Calculated properties

PBEsol gives PdCuPtSn [F-43m] (at 5 GPa) a lattice constant a of 6.203 angstrom, a density ρ of 13.46 g/cm³, a mean nearest-neighbour distance of 2.686 angstrom and an average of the 8 shortest interatomic distances from the Pt site of 2.686 angstrom.
PBE predicts that B₄WZr [No. 187] has a lattice constant a of 3.067 angstrom, a cell parameter along the c axis of 14.92 angstrom, a density ρ of 8.697 g/cm³ and a mean nearest-neighbour distance of 1.980 angstrom.
PBE gives Fe₃Si₂Tb [No. 191] a lattice constant a of 5.146 angstrom and a cell parameter along the c axis of 3.716 angstrom.
r²SCAN gives SiO₂ (silica) [No. 20] a lattice constant a of 4.942 angstrom, a lattice constant b of 8.844 angstrom, a cell parameter along the c axis of 8.206 angstrom, a density ρ of 2.225 g/cm³, a mean nearest-neighbour distance of 1.607 angstrom and a smallest separation between any silicon atom and another atom of 1.602 angstrom. In the lab, it shows a = 5.034, b = 8.755, c = 8.212 Å (diffraction, on the paper's own axes) and a density of 2.26 g/cm³ (α-tridymite, natural mineral).
PBE+U gives CaCu₁₃Gd₂Tl₂ [No. 166] a lattice constant a of 5.137 angstrom and a cell parameter along the c axis of 38.50 angstrom.
PBEsol gives Cr2O3 [R-3c] (-3% biaxial strain in the (0001) plane) a lattice constant a of 4.708 angstrom, a cell parameter along the c axis of 14.19 angstrom, a density ρ of 5.558 g/cm³, a mean nearest-neighbour distance of 1.922 angstrom, a shortest Cr–neighbor distance in the first coordination shell of 1.922 angstrom and a longest Cr–X distance (X = first-shell neighbor) of 1.991 angstrom. Measurements on unstrained Cr2O3 (corundum, R-3c) find a = 4.961 Å (298 K). Measurements on unstrained Cr2O3 (hexagonal, R-3c) find a density of 5.22 g/cm³ (298 K).
PBEsol gives Al₂LaLuO₆ [No. 44] a lattice constant a of 5.295 angstrom, a lattice constant b of 7.471 angstrom, a cell parameter along the c axis of 5.298 angstrom, a density ρ of 7.349 g/cm³ and a mean nearest-neighbour distance of 1.978 angstrom.
PBE predicts that Ga₃InP₃Sb [No. 25] (+1.2% uniaxial strain along [100]) has a lattice constant a of 4.110 angstrom, a lattice constant b of 8.247 angstrom, a cell parameter along the c axis of 5.738 angstrom, a density ρ of 4.599 g/cm³, a mean nearest-neighbour distance of 2.455 angstrom and a shortest P–neighbor distance in the first coordination shell of 2.392 angstrom.
PBE predicts that In3As2Sb [Imm2] has a lattice constant a of 4.485 angstrom, a lattice constant b of 13.45 angstrom, a cell parameter along the c axis of 6.329 angstrom, a density ρ of 5.359 g/cm³ and a mean nearest-neighbour distance of 2.709 angstrom.
PBEsol predicts that AlInO₃ [No. 161] (+1.6% biaxial strain in the (0001) plane) has a lattice constant a of 5.233 angstrom, a cell parameter along the c axis of 13.19 angstrom, a density ρ of 6.048 g/cm³, a mean nearest-neighbour distance of 1.952 angstrom, a shortest In–neighbor distance in the first coordination shell of 2.123 angstrom and a longest In–X distance (X = first-shell neighbor) of 2.300 angstrom.
PBE predicts that CoCuLa [No. 62] has a lattice constant a of 6.930 angstrom, a lattice constant b of 3.921 angstrom and a cell parameter along the c axis of 8.112 angstrom.
PBEsol gives LiAg2BN2 [I4/mmm] a lattice constant a of 3.939 angstrom, a cell parameter along the c axis of 10.54 angstrom, a density ρ of 5.311 g/cm³ and a mean nearest-neighbour distance of 1.921 angstrom.
PBEsol predicts that A-type yttrium oxide [No. 164] (+3% biaxial strain in the (11-20) plane) has a lattice constant a of 3.695 angstrom, a cell parameter along the c axis of 5.956 angstrom, a density ρ of 5.483 g/cm³, a mean nearest-neighbour distance of 2.262 angstrom, a shortest Y–neighbor distance in the first coordination shell of 2.193 angstrom and a longest Y–X distance (X = first-shell neighbor) of 2.667 angstrom. Experiment gives unstrained Y2O3 (cubic, Ia-3) a density of 5.03 g/cm³ (theoretical density).
PBEsol gives C₇Si₆Sn [No. 160] (-2.25% uniaxial strain along [0001]) a lattice constant a of 3.157 angstrom, a cell parameter along the c axis of 53.07 angstrom, a density ρ of 4.037 g/cm³, a mean nearest-neighbour distance of 1.872 angstrom, a shortest Si–neighbor distance in the first coordination shell of 1.819 angstrom and a longest Si–X distance (X = first-shell neighbor) of 1.918 angstrom.
r²SCAN predicts that CoNi₂PtSi₄ [No. 6] (-1% biaxial strain in the (001) plane) has a lattice constant a of 5.135 angstrom, a lattice constant b of 3.350 angstrom, a cell parameter along the c axis of 5.789 angstrom, a density ρ of 8.068 g/cm³, a mean nearest-neighbour distance of 2.280 angstrom and a shortest Si–neighbor distance in the first coordination shell of 2.213 angstrom.
PBEsol gives Sn5SeTe4 [R-3m] (+1% biaxial strain in the (0001) plane) a lattice constant a of 4.445 angstrom, a cell parameter along the c axis of 53.21 angstrom, a density ρ of 6.471 g/cm³, a mean nearest-neighbour distance of 3.106 angstrom, a shortest Sn–neighbor distance in the first coordination shell of 3.011 angstrom and a longest Sn–X distance (X = first-shell neighbor) of 3.152 angstrom.